Computed values

According to r2SCAN, a neutral Ta antisite on the W site (site 1 of 2) in a sheet of MoW₂Ta₂S₁₀ (pure-element reservoirs, 30-atom supercell) has a formation enthalpy of -0.7 eV.

According to PBEsol, In₂ZnLaMg (I4̄m2) has a volume per atom of 24 Å3/atom.

According to r2SCAN, neutral Cu at an interstitial site in TiBaP₂S₈ (P3̄) (36 atoms/cell) has a cell spin magnetic moment of 1 Bohr magnetons and a maximum site-projected spin moment of 0.291 Bohr magnetons.

In the lab, bulk Zn2SrP2 (P-3m1) shows a smallest direct gap of 1.89 eV (powder, diffuse reflectance). According to HSE06, a (112̄0)-oriented surface of Zn₂SrP₂ (P3̄m1) (8.1 Å thin film) has a computed minimum direct band gap of 1.919 eV.